DFT results

Co3GeSi (Cmcm) (-0.8% biaxial strain in the (001) plane) was studied in GGA-PBEsol, where its longest Si bond length in the first coordination shell equals 2.369 Å and its ε$_⊥$ (normal to the (001) plane) equals 0.672 %.
Within PET-OMat-S (machine-learned potential), B$_{2}$Cu$_{3}$Dy (P6/mmm) is found to have a frequency of the lowest Γ-point optical mode (negative values denote imaginary frequencies) of 73.16 1/cm.
Within r²SCAN, ZrRuCoGa (F$\bar{4}$3m) is found to have a cell volume per atom of 14.5 Å3/atom.
SrHOBr (P6$_3$mc) was studied in LDA, where its average electron effective mass equals 0.34 mₑ.
Within LDA, BaSrRhPb (R3m) (at the lattice parameters of BaSrRhGe) is found to have a mean density of states in a window of roughly ±0.2 eV centred on E$_F$ of 0.817 states/eV per atom and a Fermi velocity averaged over the Fermi surface of 2.639 10⁵ m/s.
bct tin (I4/mmm) was studied in GGA-PBEsol, where its stiffness matrix element C13 equals 53.10 GPa, its stiffness matrix element C33 equals 77.43 GPa, its stiffness matrix element C44 equals 14.08 GPa, its isotropic Poisson ratio (VRH) equals 0.391, its polycrystalline longitudinal elastic wave velocity v$_l$ equals 3.129 km/s and its v$_t$ (polycrystal) equals 1.323 km/s. In the lab, Sn (I41/amd) shows a transverse speed of sound of 1.67 km/s (polycrystal, 295 K). In the lab, Sn (tetragonal, I41/amd) shows a Poisson's ratio of 0.33 (298 K) and a longitudinal speed of sound of 3293 m/s (polycrystal).
LuYAsSb (R3m) was studied in optB88-vdW, where its calculated bandgap equals 0.00 eV.
Ba2In2O5 (Ima2) was studied in r²SCAN, where its average electron effective mass equals 0.27 mₑ.